MgO in Fm3̄m, no. 225, P incorporated on the O sublattice (PO), 1 in 16 by DFT-r2SCAN => total magnetization of the cell 1 μB, largest on-site spin moment 0.315 μB
CsCl-type CoFe by DFT-PBEsol (remark: doubtful: it includes the strain energy of another functional's geometry) => formation energy per atom -0.01 eV per atom
Eu₃LuHg₂Cd₂ in P4̄m2, no. 115 by DFT-PBE => magnetic moment 2.64 Bohr magnetons per atom
CoNi₃Si₈ in Pm3̄m, no. 221, neutral vacant Si site (VSi), 24-atom cell, from the pure elements by DFT (LDA) => E_f 1.77 eV
YCo₂Ge₂ (100) in I4/mmm, no. 139, 7.8 Å film by DFT-PBE => density of states within about 0.2 eV of the Fermi energy 0.836 states/eV per atom
B20 NiSi (001), 11.2 Å film by DFT-r2SCAN => surface energy γ 0.88 J/m²
MnP-type PtSi (010), 7.2 Å film by DFT-PBE => work function 4.87 eV; vs experiment: PtSi (Pnma): work function 4.97 eV
WZ AlAs (101̄0), 10.5 Å film by DFT-PBE => surface energy γ 0.62 J/m²
SnSi₄C₅ in R3m, no. 160, neutral vacant C site (VC) (site 2 of 5), 30-atom cell, from the pure elements by DFT-PBE => E_f 4.64 eV
Ba₂FeNbO₆ in P4/mmm, no. 123 by SCAN (remark: not the ground state) => density of states within about 0.4 eV of the Fermi energy 0.142 states/eV per atom, spin polarization around the Fermi energy -53.45 %, largest on-site spin moment 3.993 μB
Nb in Im3̄m, no. 229 by DFT-PBEsol => cell volume per atom 17.5 Å³/atom; vs experiment: volume 18.07 Å³/atom (diffraction)
WMoSe₄ in Pmmn, no. 59, ultrathin sheet, 1 layer by PBE+D3(BJ) => computed electronic band gap 1.52 eV; vs experiment: Mo0.5W0.5Se2 (monolayer, P63/mmc): optical gap 1.65 eV (monolayer, 12 K, photoluminescence)
MgCdZnO3 in Imm2 by MACE-MPA-0 (machine-learned potential) => lowest zone-centre optic mode frequency (negative when imaginary) 78.61 cm-1
InGaSe₂ in R3m, no. 160, ultrathin sheet, 1 layer by PET-OMat-S+D3(BJ) (machine-learned potential) => cleavage energy Ecl 0.30 J/m²
PtPdSi in P6̄2m, no. 189 by PET-OMat-S (machine-learned potential) => cell volume per atom 14.8 Å³/atom
Ag2NiSn in P4/nmm, (100) surface, 4.2 Å film by DFT-PBEsol => work function 4.32 eV